DFT results

We ran r²SCAN on Cr$_2$S$_3$ (R3, #146) and found that its maximum local magnetic moment is 2.67 μ_B, its saturation magnetisation μ_0M_s is 0.00 T and its energy gain of the FM state over the most stable alternative spin configuration is -82 meV per magnetic atom. In experiments on Cr2S3 (β, R-3), the ordered moment is 1.82 μB (for Cr, 4.2 K, Cr III site).
We ran r²SCAN on ZnMn$_2$O$_4$ (I4$_1$/a, #88) and found that its maximum local magnetic moment is 3.23 μ_B, its saturation magnetisation μ_0M_s is 0.00 T and its energy gain of the FM state over the most stable alternative spin configuration is -36 meV per magnetic atom.
When V$_2$O(PO$_4$) (P$\bar{1}$, #2) is calculated with r²SCAN, the maximum local magnetic moment is 1.96 μ_B, the saturation magnetisation μ_0M_s is 0.10 T, the Fermi-level spin polarization magnitude is 14 % and the energy gain of the FM state over the most stable alternative spin configuration is -190 meV per magnetic atom. In experiments on V2O(PO4) (C2/c), the ordered moment is 1.2 μB (single crystal, for V, 4 K, single-crystal neutron diffraction). In experiments on VP0.5O2.5 (alloy, C2/c), the saturation moment per atom is 0.0675 μB (2 K, magnetisation).
We ran r2SCAN+U on Ba$_6$Cr$_5$SiO$_{16}$ (Imm2, #44) (remark: the magnetic order is undecided) and found that its maximum local magnetic moment is 2.31 μ_B, its saturation magnetisation μ_0M_s is 0.06 T and its energy gain of the FM state over the most stable alternative spin configuration is -93 meV per magnetic atom.
We ran r²SCAN on Na$_4$CuO$_4$ (I4/m, #87) (remark: the magnetic order is undecided) and found that its maximum local magnetic moment is 0.23 μ_B, its saturation magnetisation μ_0M_s is 0.10 T and its energy gain of the FM state over the most stable alternative spin configuration is 1 meV per magnetic atom.
When MgTi$_2$Sn (P4$_2$/mmc, #131) is calculated with r²SCAN, the maximum local magnetic moment is 0.13 μ_B, the saturation magnetisation μ_0M_s is 0.06 T, the Fermi-level spin polarization magnitude is 3 % and the energy gain of the FM state over the most stable alternative spin configuration is 1 meV per magnetic atom.
We ran r2SCAN+U on Mg$_3$NiO$_4$ (I4/mmm, #139) and found that its maximum local magnetic moment is 1.66 μ_B, its saturation magnetisation μ_0M_s is 0.00 T and its energy gain of the FM state over the most stable alternative spin configuration is -93 meV per magnetic atom.
When V$_2$SIBr (P2/m, #10) is calculated with r2SCAN+rVV10, the maximum local magnetic moment is 2.37 μ_B, the saturation magnetisation μ_0M_s is 0.00 T and the energy gain of the FM state over the most stable alternative spin configuration is -189 meV per magnetic atom.
When FeSO$_4$ (P4$_2$/mmc, #131) is calculated with r2SCAN+U, the maximum local magnetic moment is 3.43 μ_B, the saturation magnetisation μ_0M_s is 0.00 T and the energy gain of the FM state over the most stable alternative spin configuration is -7.3 meV per magnetic atom. As measured, FeSO4 (orthorhombic, Cmcm) has an ordered moment of 4.1 μB (for Fe, 4.2 K).
We ran r²SCAN on Fe2NiIrPt (Cm) and found that its maximum local magnetic moment is 3.20 μ_B, its saturation magnetisation μ_0M_s is 1.40 T, its Fermi-level spin polarization magnitude is 22 % and its energy gain of the FM state over the most stable alternative spin configuration is 29 meV per magnetic atom.
When BaZnTl (P6$_3$/mmc, #194) is calculated with r²SCAN, the maximum local magnetic moment is 0.09 μ_B, the saturation magnetisation μ_0M_s is 0.07 T, the Fermi-level spin polarization magnitude is 12 % and the energy gain of the FM state over the most stable alternative spin configuration is 19 meV per magnetic atom.
We ran r²SCAN on Mn$_3$Ni$_2$Cu$_4$Al$_3$ (P$\bar{3}$m1, #164) and found that its maximum local magnetic moment is 3.70 μ_B, its saturation magnetisation μ_0M_s is 0.93 T, its Fermi-level spin polarization magnitude is 21 % and its energy gain of the FM state over the most stable alternative spin configuration is 40 meV per magnetic atom.
We ran r²SCAN on GdRh$_3$Pb$_2$ (P$\bar{3}$m1, #164) and found that its maximum local magnetic moment is 7.04 μ_B, its saturation magnetisation μ_0M_s is 0.00 T, its Fermi-level spin polarization magnitude is 0.0 % and its energy gain of the FM state over the most stable alternative spin configuration is -1 meV per magnetic atom.
We ran HSE06 on NiFeO(AsO$_4$) (P$\bar{1}$, #2) and found that its maximum local magnetic moment is 4.00 μ_B, its saturation magnetisation μ_0M_s is 0.00 T and its energy gain of the FM state over the most stable alternative spin configuration is -49 meV per magnetic atom.
When Sr$_2$Co$_2$O$_5$ (Pm, #6) is calculated with r2SCAN+U, the maximum local magnetic moment is 2.92 μ_B, the saturation magnetisation μ_0M_s is 0.00 T, the Fermi-level spin polarization magnitude is 74 % and the energy gain of the FM state over the most stable alternative spin configuration is -38 meV per magnetic atom. In the lab, SrCoO2.5 (Ima2) shows an ordered moment of 3.12 μB (for Co, give or take 0.13, the larger of two, on the octahedral site, at 10 K, by neutron diffraction, on a powder).
When ThSc$_2$EuO$_6$ (Pmn2$_1$) is calculated with r²SCAN (remark: the magnetic order is undecided), the maximum local magnetic moment is 6.64 μ_B, the saturation magnetisation μ_0M_s is 0.62 T and the energy gain of the FM state over the most stable alternative spin configuration is 0.0 meV per magnetic atom.